DFT results

r2SCAN gives spinel-type potassium tetracyanomercurate a formation energy of 0.0 eV per atom. In experiments on K2Hg(CN)4 (Fd-3m), the formation enthalpy is -32.2 kJ/mol. optB86b-vdW predicts that chalcopyrite silver indium selenide has a unit-cell edge length a of 6.149 Å and a unit cell dimension c of 11.909 Å. In the lab, it shows a = 6.102, c = 11.69 Å (chalcopyrite, 298 K). revPBE+D3 gives perovskite terbium scandate a V/N of 12 Å³/atom. In experiments on it, the volume is 12.39 Å³/atom (diffraction). RPBE predicts that Y3Sc2Al3O12 (space group Ia-3d) has a V/N of 12 Å³/atom. Experimentally, it has a volume of 11.55 Å³/atom (diffraction). HSE06+D3 gives NbTbBa2O6 (space group #87) (remark: 4f levels left out) a calculated band gap E_g of 4.7 eV. r2SCAN+rVV10 gives Pt2B (space group P63/mmc) a formation energy of -0.2 eV per atom. r2SCAN+D3 predicts that YCu2 (space group Imma) has a formation energy of -0.2 eV per atom. rev-vdW-DF2 predicts that Gd2O3 (space group Ia-3) has a formation energy of -3.6 eV per atom. Measurements on it find a formation enthalpy of -1819.6 kJ/mol (298.15 K). r2SCAN0 predicts that orthorhombic aluminum tungstate (remark: the highest of several in any direction) has a zone-center LO phonon frequency of 1099 cm⁻¹. HSE06+D3 gives strontium hexaboride (space group #221) a unit-cell edge length a of 4.147 Å. When it is measured, a = 4.2 Å (CaB6 type (D21)). SCAN predicts that defect chalcopyrite zinc indium telluride has a calculated minimum direct energy gap of 1.17 eV. Experimentally, it has a smallest direct gap of 1.87 eV (reflectivity). r2SCAN+rVV10 predicts that yttrium hexaboride (space group #221) has a unit-cell edge length a of 4.085 Å. In the lab, it shows a = 4.08 Å (CaB6 type).